Calculated properties

| Crystal | Space group | Case | Functional | Remark | Result | measured |
|---|---|---|---|---|---|---|
| CaLaInGa | F-43m | - | DFT (PBEsol) | - | volume 26.7 Å³/atom | - |
| ZrTa₂C₃ | C2/c | neutral Ta-on-Zr antisite defect, 36-atom cell | DFT (PBEsol) | - | density of states within about 0.4 eV of the Fermi level 0.291 states/eV per atom | - |
| Ta₂SnO₆(110) surface | C2/m | 7.1 Å film | hybrid DFT (HSE06) | - | electron affinity 2.47 eV | - |
| Sc₂PdAu(110) surface | P4/mmm | 9.4 Å film | HISS | - | calculated band gap 0.00 eV | - |
| Ni₂As(111) surface | Fm3̄m | 12.5 Å film | DFT (r2SCAN) | - | surface energy 0.97 J/m2 | - |
| Na₂TlPS₄ | I4̄2m | - | SOGGA | doubtful: it includes the strain energy of another functional's geometry | formation energy -0.68 eV/atom | - |
| Mo₂FeB₂ | P4/mbm | Zn at the Fe position, 1 in 6 | DFT (PBEsol) | - | lattice constant a 5.717 Å; lattice constant c 3.145 Å; mean distance from the doped site to its 4 nearest neighbours 2.355 Å; change in volume per atom 0.748 % | - |
| HfTaCN | R3̄m | - | DFT (r2SCAN) | - | volume 11.4 Å³/atom | - |
| MoP₂ | Cmc2₁ | Br at the P position (4-fold site), 1 in 24 | HISS | - | density of states within about 0.4 eV of the Fermi level 0.114 states/eV per atom | - |
| YNiIn(101̄0) surface | P6̄2m | 19.1 Å film | r²SCAN+rVV10 | - | density of states within about 0.2 eV of the Fermi level 0.773 states/eV per atom | - |
| post-perovskite CaSnO₃ | - | - | hybrid DFT (HSE06) | - | bulk modulus 147 GPa | CaSnO3 (Pnma): bulk modulus 162.6 GPa (single crystal, single-crystal X-ray diffraction under pressure) |
| BaSrO₂(112̄0) surface | P6̄m2 | 5.5 Å film | DFT (r2SCAN) | - | electron affinity 1.06 eV | - |
| wolframite-type ScTaO₄ | - | Ce at the Sc position, 1 in 4 | r²SCAN+SOC | - | net spin moment of the cell 0.981 μB; largest spin moment on one atom 0.935 μB; largest orbital moment on one atom, in size 0.188 μB | - |
| CuGe | P6₃/mmc | - | DFT-LDA | doubtful: it includes the strain energy of another functional's geometry | formation energy 0.10 eV/atom | - |
| InGaSb2 | Pm | Si substituting for Sb (site 5 of 6), 1 in 12 | SCAN+rVV10 | doubtful: it includes the strain energy of another functional's geometry | substitution energy 0.80 eV | - |
| TiNb₂Zn₆(101̄0) surface | P6/mmm | 12.6 Å film | WC | - | work function 4.36 eV | - |